{"formula": "IrCaBa2O6", "sg": "Fm-3m, cubic", "case": "pH: 14", "xc": "a Pourbaix diagram (r²SCAN, with tabulated energies of ions and oxides)", "aqueous decomposition free energy ΔG_pbx at 1.5 V and pH 14 [eV per atom]": 0.04, "atomic fraction lost to dissolution or gas evolution at pH 14 and 1.5 V (excluding O and H) [%]": 100, "Pilling–Bedworth ratio for the O-containing solids formed at pH 14 and 1.5 V": 0.0}